DFT results

Within r²SCAN, Ac₂InTe in P4/mmm, #123 is found to have a density of 7.40 g/cm3, an energy relative to the most stable decomposition products of 79 meV atom⁻¹, a cohesion energy of 4.06 eV atom⁻¹ and a density of states at the Fermi energy of 0.80 per eV per atom.

In experiments on FeBO3 (R-3c), the ordered moment is 4.7 μB (for Fe, at 77 K) and the saturation magnetisation is 0.0115 T (300 K, weak ferromagnetic moment). calcite-type FeBO₃ was studied in r2SCAN+U, where its largest site-resolved magnetic moment equals 4.05 Bohr magnetons, its magnetic polarization J equals 0.00 T and its energy of the lowest non-ferromagnetic order relative to the ferromagnetic state equals -111 meV per magnetic atom.